Simulation summary

When hcp Cd (-0.8% axial strain in the [0001] direction) is calculated with GGA-PBEsol, the average volume per atom is 21 Å³/atom. Experiment gives unstrained Cd (P63/mmc) a volume of 21.59 Å³/atom (diffraction).

We ran GGA-PBE on Al3Pt2 [P-3m1] and found that its average volume per atom is 16 Å³/atom.

We ran r2SCAN+SOC on C15 Pd2Sr and found that its average volume per atom is 20 Å³/atom. Experiment gives it a volume of 19.77 Å³/atom (diffraction).

When MgO3Zn2 [I4/mmm] (-2.25% axial strain in the [001] direction) is calculated with GGA-PBEsol, the average volume per atom is 10 Å³/atom.

When BN [F-43m] is calculated with GGA-PBEsol, the average volume per atom is 6 Å³/atom. Experiment gives it a volume of 5.91 Å³/atom (diffraction).

When SeZn [Cmc21] is calculated with PBE+D3, the average volume per atom is 23 Å³/atom. Measurements on SeZn (F-43m) find a volume of 22.55 Å³/atom (diffraction).

When AlAs3Ga2 [I-4m2] is calculated with PET-OMat-S (machine-learned potential), the average volume per atom is 24 Å³/atom.

When AlBP2 [R3m] (+0.8% axial strain in the [0001] direction) is calculated with GGA-PBEsol, the average volume per atom is 16 Å³/atom.

We ran PET-OMAD-S (machine-learned potential) on scheelite-type GeHfO4 and found that its average volume per atom is 10 Å³/atom. Experiment gives it a volume of 10.34 Å³/atom (diffraction).

We ran GGA-PBEsol on Ag3In [P-3m1] and found that its average volume per atom is 18 Å³/atom. Experimentally, Ag3In (Pm-3m) has a volume of 17.79 Å³/atom (diffraction).

We ran r²SCAN on ordered Hg0.5Zn0.5S [P3m1] and found that its average volume per atom is 23 Å³/atom.

When ordered PbTe0.75Se0.25 [Pm-3m] is calculated with LDA, the average volume per atom is 32 Å³/atom.